Ge6 Mg5 O18 Pb1 [C2/c, no. 15], far configuration / HSE / theoretical largest gap near EF: 3.224 eV / theoretical energy gap between occupied and unoccupied states: 3.224 eV / pair interaction energy E_int (negative values indicate attraction): -0.500 eV
NbVO5 [P4/nmm], (100) surface, 10.2 Å film / HSE / ionisation energy: 8.35 eV
infinite-layer SrCuO2, cadmium-for-strontium substitution, 1/8 substitution / r²SCAN (remark: doubtful: it includes the strain energy of another functional's geometry) / ΔE_sub: 4.35 eV
Pd3 S2 [R32, no. 155] / GGA-PBEsol / mean atomic volume: 16.6 Å^3/atom
Cu1 La1 Sr1 Te3(010) surface [P21/m, no. 11], slab thickness = 4.4 Å / r²SCAN+D3(BJ)-ATM / EA: 2.97 eV
Br3 Pb1 Tl1 [Cmcm, no. 63] / r²SCAN+rVV10 / electron band mass: 0.47 m_0
LaTaO4 [C2/c] / HSE / mean atomic volume: 13.7 Å^3/atom [experimental value: LaTaO4 (Cmc21): volume 13.72 Å³/atom (diffraction)]
Hf3TiS4Se4, sheet / optB88-vdW / ionisation energy: 6.01 eV
Ti2Fe3Pt4 [C2/m], (001) surface, 7.7 Å film / HISS / theoretical VBM–CBM gap: 0.00 eV
Ni5 Pt4, film with its surfaces parallel to the (100) planes, t_film ≈ 8 Å, surface ∥ parent {110}_cubic, outermost Ni → Co / optPBE-vdW / electronic DOS in a window of about ±0.2 eV centered on the Fermi energy: 1.371 states/eV per atom / near-EF spin polarization: -57.89 % / largest local magnetic moment (spin contribution): 1.985 μ_B
CaAuP [P63/mmc], Sn substituting for P, 1 in 8 / r²SCAN (remark: doubtful) / total spin magnetic moment of the cell: 0.458 μ_B / largest local magnetic moment (spin contribution): 0.052 μ_B
Co25 Pb2 [Immm, no. 71], pair in the close arrangement / GGA-PBEsol / electronic DOS in a window of about ±0.4 eV centered on the Fermi energy: 1.093 states/eV per atom / near-EF spin polarization: -58.82 % / largest local magnetic moment (spin contribution): 1.737 μ_B